Calculated properties

- HfZr₂GeO₈ in Cm: r2SCAN mass density 5.855 g/cm³, average nearest-neighbor distance 1.975 angstrom, cell parameter a 11.10 angstrom, length of lattice vector b 3.937 angstrom, lattice parameter c 7.796 angstrom, cell angle beta (conventional cell) 110.8 degrees
- ordered SnS₀.₂₅Se₀.₇₅ in Pm: rev-vdW-DF2 mass density 5.785 g/cm³, average nearest-neighbor distance 2.740 angstrom, cell parameter a 4.449 angstrom, length of lattice vector b 4.151 angstrom, lattice parameter c 11.56 angstrom, cell angle beta (conventional cell) 90.08 degrees
- cubic BaTiO3 in Pm-3m, +0.5% uniaxial strain along [110]: r2SCAN mass density 6.060 g/cm³, average nearest-neighbor distance 2.163 angstrom, shortest Ti–X distance (X in the first shell) 1.994 angstrom, distance from titanium to the furthest atom in its first coordination sphere 2.001 angstrom, average transverse strain -0.110 % [observed: unstrained BaTiO3 (cubic, Pm-3m): density = 6.017 g/cm³ (above 393 K)]
- PbSrFeBiO6 in F-43m: PBEsol (remark: not the ground state) mass density 8.110 g/cm³, average nearest-neighbor distance 2.099 angstrom, cell parameter a 8.128 angstrom, mean Pb-site bond distance (CN = 12) 2.879 angstrom
- ZrSiGe₂ in P3m1: PBEsol mass density 5.454 g/cm³, average nearest-neighbor distance 2.459 angstrom, cell parameter a 3.570 angstrom, lattice parameter c 14.60 angstrom, mean Zr-site bond distance (CN = 4) 2.759 angstrom
- caesium hexachloroplatinate (Cs₂PtCl₆) in Fm3̄m, -1.5% strain applied along the [001] axis: PBE mass density 3.785 g/cm³, average nearest-neighbor distance 2.661 angstrom, shortest Pt–X distance (X in the first shell) 2.353 angstrom, distance from platinum to the furthest atom in its first coordination sphere 2.353 angstrom, average transverse strain 0.462 % [observed: unstrained Cs2PtCl6 (Fm-3m): density = 4.197 g/cm³]
- CdZn2Se3 in P3m1: PBE mass density 5.183 g/cm³, average nearest-neighbor distance 2.513 angstrom, cell parameter a 4.159 angstrom, lattice parameter c 10.27 angstrom, mean Se-site bond distance (CN = 4) 2.556 angstrom
- cubic zinc(II) sulfide, -1% strain applied along the [110] axis: PBE mass density 4.027 g/cm³, average nearest-neighbor distance 2.352 angstrom, shortest S–X distance (X in the first shell) 2.352 angstrom, distance from sulfur to the furthest atom in its first coordination sphere 2.357 angstrom, average transverse strain 0.286 % [observed: unstrained ZnS (sphalerite, F-43m): density = 4.09 g/cm³]
- NiAu in P-6m2: PBE mass density 14.26 g/cm³, average nearest-neighbor distance 2.721 angstrom, cell parameter a 2.804 angstrom, lattice parameter c 4.373 angstrom, mean Au-site bond distance (CN = 12) 2.762 angstrom
- PbSiC₂ in P3m1: PBE mass density 7.472 g/cm³, average nearest-neighbor distance 2.015 angstrom, cell parameter a 3.417 angstrom, lattice parameter c 11.40 angstrom, mean Pb-site bond distance (CN = 4) 2.219 angstrom
- ZrV₂Nb₂N₅ in Imm2: PBE mass density 7.204 g/cm³, average nearest-neighbor distance 2.107 angstrom, cell parameter a 3.061 angstrom, length of lattice vector b 4.334 angstrom, lattice parameter c 15.60 angstrom, mean V-site bond distance (CN = 6) 2.141 angstrom
- cubic K2TeBr6 in Fm-3m: r2SCAN mass density 3.654 g/cm³, average nearest-neighbor distance 2.951 angstrom, cell parameter a 10.76 angstrom, mean Te-site bond distance (CN = 6) 2.707 angstrom [observed: a = 10.746 Å (diffraction)]
- RuMo in Cmmm: r2SCAN mass density 11.11 g/cm³, lattice parameter c 12.15 angstrom, mean Ru-site bond distance (CN = 8) 2.679 angstrom
- TaW₃S₈ in P6̄m2: r2SCAN+D3(BJ) mass density 7.477 g/cm³, average nearest-neighbor distance 2.420 angstrom, cell parameter a 3.207 angstrom, lattice parameter c 24.65 angstrom, mean W-site bond distance (CN = 6) 2.413 angstrom
- Co2NiSn6 in P-3m1: PBE mass density 8.112 g/cm³, average nearest-neighbor distance 2.674 angstrom, cell parameter a 4.423 angstrom, lattice parameter c 10.74 angstrom, Sn-site bond distance averaged over the first neighbor shell 2.839 angstrom
- ordered Ge₀.₅Si₀.₅O₂ in P3, P3 chemical order, 62% hetero-pairs: PBE mass density 2.661 g/cm³, average nearest-neighbor distance 1.659 angstrom, cell parameter a 5.150 angstrom, lattice parameter c 17.90 angstrom
- ordered InSe₀.₇₅S₀.₂₅ in P3̄m1, P3̄m1 chemical order, 0% hetero-pairs: PBE+D3(BJ) mass density 5.320 g/cm³, average nearest-neighbor distance 2.623 angstrom, cell parameter a 3.983 angstrom, lattice parameter c 33.09 angstrom
- cubic tungstic oxide: PBE (remark: doubtful) mass density 6.873 g/cm³ [observed: WO3 (P21/c): density = 7.27 g/cm³]
- bcc Fe in Im-3m, +1% biaxial strain in the (001) plane: PBE mass density 8.094 g/cm³, average nearest-neighbor distance 2.460 angstrom, shortest Fe–X distance (X in the first shell) 2.460 angstrom, distance from iron to the furthest atom in its first coordination sphere 2.460 angstrom, strain component in the direction normal to (001) -0.994 % [observed: unstrained Fe (alpha, Im-3m): density = 7.874 g/cm³]
- M-yttrium tantalate: PBE mass density 7.367 g/cm³, average nearest-neighbor distance 1.971 angstrom, cell parameter a 7.036 angstrom, length of lattice vector b 11.08 angstrom, lattice parameter c 5.094 angstrom, cell angle beta (conventional cell) 130.7 degrees [observed: b = 10.922 Å (powder X-ray diffraction, on the paper's own axes); YTaO4 (phase not stated): density = 7.5 g/cm³ (Nb-activated phosphor)]
- Si₅Sn in R32: PBEsol mass density 4.139 g/cm³, average nearest-neighbor distance 2.611 angstrom, cell parameter a 5.974 angstrom, lattice parameter c 10.09 angstrom, mean Si-site bond distance (CN = 12) 2.997 angstrom
- NaLiMn₄S₈ in F4̄3m, ε_biax = -1% in the (110) plane: PBEsol mass density 3.491 g/cm³, average nearest-neighbor distance 2.326 angstrom, shortest Na–X distance (X in the first shell) 2.452 angstrom, distance from sodium to the furthest atom in its first coordination sphere 2.470 angstrom, strain component in the direction normal to (110) 1.268 %
- rock-salt germanium monosulfide in Fm3̄m: r2SCAN mass density 4.441 g/cm³, average nearest-neighbor distance 2.695 angstrom, cell parameter a 5.390 angstrom, mean S-site bond distance (CN = 6) 2.695 angstrom [observed: GeS (amorphous): density = 3.31 g/cm³]
- simple cubic tin: LDA mass density 7.261 g/cm³, average nearest-neighbor distance 3.005 angstrom, cell parameter a 3.005 angstrom, mean Sn-site bond distance (CN = 6) 3.005 angstrom [observed: Sn (phase not stated): density = 7.3 g/cm³ (293 K, higher of two allotrope values)]
- zinc-blende cadmium(II) oxide, ε_biax = +1.5% in the (001) plane: PBEsol mass density 6.519 g/cm³, average nearest-neighbor distance 2.199 angstrom, shortest O–X distance (X in the first shell) 2.199 angstrom, distance from oxygen to the furthest atom in its first coordination sphere 2.199 angstrom, strain component in the direction normal to (001) -2.743 % [observed: unstrained CdO (cubic, Fm-3m): density = 8150 kg/m³ (298 K)]
- BAl3N4 in C2/m: PBEsol mass density 3.266 g/cm³, average nearest-neighbor distance 1.704 angstrom, cell parameter a 10.72 angstrom, length of lattice vector b 2.960 angstrom, lattice parameter c 10.87 angstrom, cell angle beta (conventional cell) 119.4 degrees
- TiNb₃Cu₆Al₂ in P3̄m1: r2SCAN mass density 7.440 g/cm³, average nearest-neighbor distance 2.626 angstrom, cell parameter a 4.296 angstrom, lattice parameter c 10.64 angstrom, mean Cu-site bond distance (CN = 8) 2.640 angstrom
- SnWS₂Se₂ in P3m1: rev-vdW-DF2 mass density 6.564 g/cm³, average nearest-neighbor distance 2.551 angstrom, cell parameter a 3.550 angstrom, lattice parameter c 12.16 angstrom, mean W-site bond distance (CN = 6) 2.532 angstrom
- In₄Sb₃N in P4̄3m: PBE mass density 5.799 g/cm³, average nearest-neighbor distance 2.497 angstrom, cell parameter a 6.216 angstrom, mean Sb-site bond distance (CN = 4) 2.854 angstrom
- MgCdAl₄O₈ in F4̄3m, ε_biax = +3% in the (001) plane: PBE mass density 4.186 g/cm³, average nearest-neighbor distance 1.941 angstrom, shortest Cd–X distance (X in the first shell) 2.115 angstrom, distance from cadmium to the furthest atom in its first coordination sphere 2.115 angstrom, strain component in the direction normal to (001) -3.673 %
- rock-salt KBr in Fm-3m: PBEsol mass density 2.816 g/cm³, average nearest-neighbor distance 3.274 angstrom, cell parameter a 6.547 angstrom, mean Br-site bond distance (CN = 6) 3.274 angstrom [observed: density = 2.74 g/cm³ (cubic, single crystal, 298 K), a = 6.59 Å (298 K)]
- Hf3Si3N8 in C2: r2SCAN mass density 7.485 g/cm³, average nearest-neighbor distance 1.793 angstrom, cell parameter a 9.278 angstrom, length of lattice vector b 7.334 angstrom, lattice parameter c 6.596 angstrom, cell angle beta (conventional cell) 133.7 degrees